DFT results

| crystal | space group | system | theory | remark | result | experiment |
|---|---|---|---|---|---|---|
| SSeW | R3m, No. 160 | +1% (0001) biaxial strain | BEEF-vdW | - | energy relative to the unstrained cell 2.818 meV/atom; mean in-plane stress, positive in tension 2.203 GPa | - |
| Cu2InTe4Y | P2/m, No. 10 | - | r²SCAN | - | formation energy -0.62 eV per atom | - |
| ScNbO4 (scandium niobate) | I41/amd, No. 141 | - | GGA-PBEsol | - | lowest optical phonon at the zone centre (negative if imaginary) -61.99 cm⁻¹ | - |
| BiMg4P2Rb | R-3m, No. 166 | - | GGA-PBEsol | without LO-TO splitting | highest zone-center phonon 380 cm⁻¹ | - |
| wurtzite ZnO | P63mc | +4.5% shear strain between [0001] and [1-100] | rSCAN | - | calculated smallest direct gap 1.236 eV | unstrained ZnO (P63mc): band gap = 3.37 eV (300 K) |
| MgPtIn | F-43m | - | LDA | - | bulk modulus 101 GPa | - |
| SC16 GaAs | Pa-3 | +0.75% biaxial strain in the (111) plane | CHGNet 0.3.0+D3(BJ) (machine-learned potential) | - | volume 20.7 Å³ per atom | unstrained GaAs (F-43m): volume = 22.59 Å³/atom (diffraction) |
| C4NbSiTi2 | P3m1, No. 156 | - | r²SCAN+SOC | - | volume 12.7 Å³ per atom | - |
| 2H-silver aluminum oxide | - | +3.38% shear deformation between [11-20] and [0001] | WC | - | calculated band gap 1.48 eV | unstrained AgAlO2 (β, cristobalite type): band gap = 2.95 eV |
| AgCu3Ru2 | Amm2, No. 38 | external pressure of 3 GPa | PET-OMat-S (machine-learned potential) | - | volume 13.5 Å³ per atom | - |
| GaNaS4Sn | I-4, No. 82 | - | mBEEF | - | calculated smallest direct gap 2.953 eV | - |
| ordered CdS0.375Se0.625 | R3m, No. 160 | - | vdW-DF-cx | - | calculated smallest direct gap 0.506 eV | - |
| tetragonal tungsten(VI) oxide | P4/ncc, No. 130 | +1% (001) biaxial strain | HSE06 | doubtful | highest zone-centre vibration of the computed cell 1105 cm⁻¹; energy relative to the unstrained cell 1.508 meV/atom; mean in-plane stress, positive in tension 2.444 GPa | - |
| Ba2O6TiZr | Fm-3m, No. 225 | - | GGA-PBEsol | doubtful: two programs disagree under PBEsol | static dielectric constant 115.1 | - |
| In3GaSe2S2 | Cm | at 6 GPa | r²SCAN+rVV10 | - | calculated smallest direct gap 1.163 eV | - |
| Y2AuO2 | I4/mmm | - | GGA-PBEsol | - | bulk modulus 94 GPa | - |
| Al2Ga2P3Sb | C2, No. 5 | external pressure of 3 GPa | PET-OMat-S (machine-learned potential) | - | volume 22.0 Å³ per atom | - |
| CN4Ta3Zr2 | P3m1, No. 156 | - | r²SCAN | - | formation energy -1.16 eV per atom | - |
| As4Se3Te3 | Cm | - | rVV10 | - | volume 27.1 Å³ per atom | - |
| AuSiAs | R3m | -3% uniaxial strain along [11-20] | r²SCAN | - | mean transverse strain 0.416 % | - |
| MgNi4Ti | F-43m, No. 216 | - | r²SCAN | - | volume 12.4 Å³ per atom | - |
| Au3O | P-31m, No. 162 | - | HSEsol | - | density of states within about 0.2 eV of the Fermi level 0.163 states/eV per atom | - |
| Cd5HgZn2Te8 | P3m1 | - | r²SCAN | - | volume 33.6 Å³ per atom | - |
| V2Zn2C | R-3m | - | HSE06 | - | volume 12.5 Å³ per atom | - |
| FePb2 | P42/mnm, No. 136 | - | GGA-PBEsol | not the ground state | magnetic moment 0.34 μB per atom | - |
| Mg2Ga3AlO8 | R3m | -0.75% biaxial strain in the (0001) plane | DD-r²SCANH | - | calculated smallest direct gap 6.697 eV | - |
| Zr3TiF8 | R3m | - | PET-MAD-S 1.6+D3(BJ) (machine-learned potential) | - | bulk modulus 32 GPa | - |
| In3AlP3Sb | R3m | - | HISS+SOC | - | calculated smallest direct gap 0.153 eV | - |
| ordered NbSe0.75S0.25 | P-6m2, No. 187 | external pressure of 15 GPa | vdW-DF-cx | doubtful: the average over energy may be far from the value at the Fermi level itself, and can even change the other way | density of states within about 0.2 eV of the Fermi level 0.506 states/eV per atom | - |
| HfInZr | I4mm, No. 107 | - | r²SCAN | - | density 9.549 g/cm³; mean distance to the nearest neighbour 3.092 Å; lattice constant a 3.092 Å; lattice constant c 13.98 Å; mean distance from the Hf site to its 12 nearest neighbours 3.149 Å | - |
| Cu2GaSbSe4 | I-42m, No. 121 | - | GGA-PBEsol | - | lowest optical phonon at the zone centre (negative if imaginary) 27.35 cm⁻¹ | - |
| Be2S3TeZn2 | Cm, No. 8 | - | GGA-PBEsol | - | volume 18.4 Å³ per atom | - |